{"compound": "trigonal ZnTiN2", "space_group": "P3m1, No. 156", "method": "HSE06", "volume [Å³ per atom]": 10.5}
{"compound": "NaH4BO4", "space_group": "Pba2", "method": "r²SCAN+rVV10", "Debye mean of the sound speeds [km/s]": 2.96, "highest sound speed in any direction [km/s]": 6.55, "lowest sound speed in any direction [km/s]": 1.42, "acoustic impedance of a polycrystal [MRayl]": 11.2, "least lattice thermal conductivity at 300 K by Cahill's model [W/(m K)]": 1.26}
{"compound": "YBiThO6", "space_group": "P1", "method": "r²SCAN", "shear modulus [GPa]": 70, "Young's modulus [GPa]": 183}
{"compound": "orthorhombic Cr2B2O5", "space_group": "Cmmm, No. 65", "method": "r²SCAN+U", "energy of formation [eV per atom]": -2.24}
{"compound": "hexagonal CoB", "space_group": "P6/mmm, No. 191", "method": "r²SCAN", "density [g/cm³]": 7.11, "energy above competing phases [meV/atom]": 283, "cohesive energy [eV/atom]": 5.46, "states at Fermi level [per eV per atom]": 0.57, "expt.": "CoB (Pnma): density = 7.29 g/cm³"}
{"compound": "AlB2-type CrB2", "system": "no spin", "method": "r²SCAN", "density [g/cm³]": 5.51, "cohesive energy [eV/atom]": 5.51, "states at Fermi level [per eV per atom]": 0.77, "expt.": "CrB2 (P6/mmm): density = 5.22 g/cm³ (pycnometry)"}
{"compound": "SbBO3", "space_group": "Pna21", "system": "compare: mixture", "method": "PBE", "volume in PBE [Å³ per atom]": 15.19, "formation energy in PBE [eV per atom]": -1.811}
{"compound": "orthorhombic Sr8Cu3In4N5", "space_group": "Immm, No. 71", "method": "PBE", "net moment [μB per atom]": 0.00}
{"compound": "TlAlSi2S6", "space_group": "I4/mcm", "method": "r²SCAN+rVV10", "shear modulus [GPa]": 13, "Young's modulus [GPa]": 32}
{"compound": "tetragonal ZrFeIr4", "space_group": "I4/mmm, No. 139", "system": "double counting: fixed, kelvin: 600", "method": "PBEsol+DMFT at 600 K with a fixed double counting, paramagnetic", "paramagnet's gap by DMFT [eV]": 0.0, "mass enhancement by DMFT": 2.8, "electronic heat capacity coefficient γ by DMFT, per formula unit [mJ/(mol K²)]": 39.3, "paramagnet's largest lasting local moment along one axis by DMFT [μB]": 2.0, "largest instantaneous local moment along one axis by DMFT [μB]": 2.48}
{"compound": "cubic MgRu2Si", "space_group": "Fm-3m, No. 225", "method": "r²SCAN", "shear modulus [GPa]": 92, "Young's modulus [GPa]": 241}
{"compound": "monoclinic Pb8FeSi6O21", "space_group": "C2/c, No. 15", "method": "r²SCAN+U+rVV10", "remark": "the magnetic order is undecided", "net moment [μB per atom]": 0.11}
{"compound": "trigonal MnTiN2", "space_group": "P3m1, No. 156", "method": "r²SCAN", "energy of formation [eV per atom]": -1.23}
{"compound": "monoclinic CaCO3", "space_group": "P21/m, No. 11", "method": "r²SCAN+rVV10", "volume [Å³ per atom]": 11.4, "expt.": "CaCO3 (R-3c): volume = 12.27 Å³/atom (diffraction)"}
{"compound": "rhombohedral Cs2Tl7F9", "space_group": "R3, No. 146", "method": "r²SCAN", "density [g/cm³]": 7.25, "energy above competing phases [meV/atom]": 41, "cohesive energy [eV/atom]": 3.39}
{"compound": "rhombohedral CuF3", "space_group": "R-3, No. 148", "method": "r²SCAN+rVV10", "volume [Å³ per atom]": 11.8}
{"compound": "RbMnFeSe3", "space_group": "Ama2", "method": "r²SCAN+rVV10", "largest atomic moment [μB]": 3.85, "magnetisation [T]": 0.00, "lead of parallel spins over the best other order [meV per magnetic atom]": -384}
{"compound": "monoclinic YMn3O6", "space_group": "C2/m, No. 12", "method": "r²SCAN+U+rVV10", "net moment [μB per atom]": 0.00}
{"compound": "tetragonal Mg3Ti6C2N7", "space_group": "I41/a, No. 88", "method": "r²SCAN", "energy of formation [eV per atom]": -1.42}
{"compound": "Li3TaO4", "space_group": "P2/c", "method": "HSE06", "theoretical least direct gap [eV]": 6.18, "expt.": "Li3TaO4 (alloy, Fm-3m): smallest direct gap = 4.95 eV (diffuse reflectance)"}
{"compound": "orthorhombic Ca3Ga2P4", "space_group": "Pnnm, No. 58", "method": "DD-RSH-CAM with spin-orbit coupling", "theoretical excess of the least direct gap over the band gap by DD-RSH-CAM [eV]": 0.00}
{"compound": "tetragonal Pt2Au7In3", "space_group": "P4/mmm, No. 123", "method": "r²SCAN", "net moment [μB per atom]": 0.00}
{"compound": "CuPd2VS4", "space_group": "P-42m", "method": "r²SCAN", "density [g/cm³]": 4.38, "energy above competing phases [meV/atom]": 114, "cohesive energy [eV/atom]": 4.16, "states at Fermi level [per eV per atom]": 0.93}
{"compound": "tetragonal Tl2MgSnSe4", "space_group": "P42/mcm, No. 132", "method": "r²SCAN+rVV10", "theoretical band gap [eV]": 0.75}
{"compound": "tetragonal BeF2", "space_group": "P42/mmc, No. 131", "method": "PBE", "density [g/cm³]": 1.27, "energy above competing phases [meV/atom]": 62, "cohesive energy [eV/atom]": 5.21, "expt.": "BeF2 (amorphous): density = 1.986 g/cm³ (298 K); BeF2 (phase not stated): cohesive energy = 5.13 eV per atom (heats of formation)"}
{"compound": "orthorhombic BiIrS3", "space_group": "Pnma, No. 62", "method": "r²SCAN+D4", "net moment [μB per atom]": 0.00}
{"compound": "PdPt3Se4", "space_group": "Cmmm", "method": "r²SCAN+rVV10", "shear modulus [GPa]": 21, "Young's modulus [GPa]": 58}
{"compound": "BaLa2O4", "space_group": "Cmcm", "method": "r²SCAN", "volume [Å³ per atom]": 18.4}
{"compound": "orthorhombic CuAlF5", "space_group": "Pmmm, No. 47", "method": "r²SCAN", "density [g/cm³]": 3.87, "energy above competing phases [meV/atom]": 43, "cohesive energy [eV/atom]": 4.65}
{"compound": "tetragonal Th2Al", "space_group": "I4/mcm, No. 140", "method": "r²SCAN", "density [g/cm³]": 9.63, "energy above competing phases [meV/atom]": -6, "cohesive energy [eV/atom]": 5.41, "states at Fermi level [per eV per atom]": 0.97, "expt.": "density = 9.604 g/cm³ (X-ray density)"}
{"compound": "SrIrZn2", "space_group": "Cmcm", "system": "no spin", "method": "r²SCAN", "density [g/cm³]": 7.98, "cohesive energy [eV/atom]": 3.32, "states at Fermi level [per eV per atom]": 0.55}
{"compound": "tetragonal ThPt3B", "space_group": "P4mm, No. 99", "method": "PBE", "theoretical band gap [eV]": 0.00}